With r2SCAN, we obtain for Cr6Cu2CN (space group Fm-3m, #225) a volume of 10.8 Å³ per atom. With r2SCAN, we obtain for TiAg (space group P4/nmm) a volume of 17.1 Å³ per atom. When TiAg (P4/mmm) is measured, the volume is 17.17 Å³/atom (diffraction). Calculations on MgHg2Zn3O6 (space group C2, #5) with PBEsol yield a volume of 13.5 Å³ per atom. With PBE, we obtain for TiPdSi2 (space group Pmn21, #31) a volume of 14.6 Å³ per atom. Calculations on spinel ZnFe2O4 (space group Fd-3m) with PBEsol (remark: not the ground state) yield a volume of 10.3 Å³ per atom. Experiment gives it a volume of 10.74 Å³/atom (diffraction). Calculations on ordered SrZr0.5Ti0.5O3 (space group Fm-3m, #225) with rigid-ion Morse (force field) yield a volume of 13.1 Å³ per atom. With PBE, we obtain for Hf3N4 (space group I-43d) a volume of 15.6 Å³ per atom. Calculations on FeCoNi (space group C2/m, #12) with PET-OMat-S (machine-learned potential) yield a volume of 11.1 Å³ per atom. Calculations on SiS2 (space group P21/c) with PBE+D3(BJ) yield a volume of 22.4 Å³ per atom. Experiment gives SiS2 (I-42d) a volume of 21.34 Å³/atom (diffraction). With PBEsol, we obtain for ordered Sn0.25Ge0.75S1.25Se0.75 (space group Cm, #8) a volume of 21.3 Å³ per atom. With PBEsol, we obtain for YNi2P2 (space group I4/mmm) a volume of 13.6 Å³ per atom. Calculations on Hg3S2Se (space group I-4m2) with SevenNet-0 (machine-learned potential) yield a volume of 28.3 Å³ per atom. With PBEsol, we obtain for ordered Sn0.6Si0.2Ge0.2 (space group Pm, #6) a volume of 29.1 Å³ per atom. Calculations on stishovite (silicon dioxide) (space group P42/mnm, #136) with SevenNet-l3i5 (machine-learned potential) yield a volume of 8.0 Å³ per atom. As measured, it has a volume of 7.76 Å³/atom (diffraction). Calculations on wurtzite zinc(II) oxide with PBEsol yield a volume of 11.8 Å³ per atom. In experiments on ZnO (P63mc), the volume is 11.90 Å³/atom (293 K, diffraction). Calculations on TiMo (space group Cmmm, #65) with PBE yield a volume of 15.9 Å³ per atom. Calculations on 4H-tin(IV) sulfide with PBE+D3(BJ) yield a volume of 22.5 Å³ per atom. With PBEsol, we obtain for ordered NiGe0.5Si0.5 (space group Pmc21, #26) a volume of 12.5 Å³ per atom. With PBEsol, we obtain for hexagonal lanthanum(III) oxide a volume of 15.9 Å³ per atom. Experiment gives La2O3 (Ia-3) a volume of 18.62 Å³/atom (diffraction). Calculations on ordered ZnSn0.5Ge0.5O3 (space group R3, #146) with MACE-MPA-0+D3(BJ) (machine-learned potential) yield a volume of 10.6 Å³ per atom. Calculations on LiBGeO4 (space group I-4, #82) with SevenNet-0+D3(BJ) (machine-learned potential) yield a volume of 10.1 Å³ per atom. In experiments on it, the volume is 9.99 Å³/atom (diffraction). Calculations on A15 Mo3Re with PBEsol yield a volume of 15.3 Å³ per atom. With PET-OMat-S (machine-learned potential), we obtain for D019 Mg0.25Cd0.75 a volume of 22.0 Å³ per atom. In experiments on MgCd3 (P63/mmc), the volume is 21.22 Å³/atom (diffraction). With PBEsol, we obtain for In2AlBSb4 (space group Pmm2) a volume of 29.0 Å³ per atom.